Calculated properties

When intermetallic HfTaV (P3m1) is calculated with DFT (PBEsol), the volume per atom is 17 A^3/atom.
We ran HSE06 hybrid DFT on the gallium aluminum nitride GaAl4N5 (Imm2) and found that its volume per atom is 11 A^3/atom.
We ran r2SCAN meta-GGA on intermetallic Ta2WMo (P4/mmm) and found that its volume per atom is 17 A^3/atom.
When Sb2Te3 (R-3m) is measured, the volume is 31.97 Å³/atom (302 K, diffraction). We ran HSE06+D3 on Sb2Te3 (diantimony tritelluride) (P-3m1) and found that its volume per atom is 33 A^3/atom.
We ran r2SCAN meta-GGA on SnSiGe2Se8 (C2) and found that its volume per atom is 29 A^3/atom.
When Ca3Ag2F8 (P2/m) is calculated with HSE06 hybrid DFT, the volume per atom is 19 A^3/atom.
When intermetallic FeCoNi3 (Cm) is calculated with r2SCAN+rVV10, the volume per atom is 11 A^3/atom.
We ran r2SCAN meta-GGA on the indium aluminum telluride InAlTe3 (Cc) and found that its volume per atom is 35 A^3/atom.
When Tl3Sb2AsTe6 (C2/m) is calculated with HSE06 hybrid DFT, the volume per atom is 33 A^3/atom.
When Sr4PSbICl (P2/m) is calculated with PET-MAD-S 1.6 (machine-learned potential), the volume per atom is 35 A^3/atom.
We ran r2SCAN meta-GGA on LaY4 (R-3m) and found that its volume per atom is 34 A^3/atom.
We ran MACE-MPA-0 (machine-learned potential) on Ni3Ag3Sn2 (R-3m) and found that its volume per atom is 17 A^3/atom.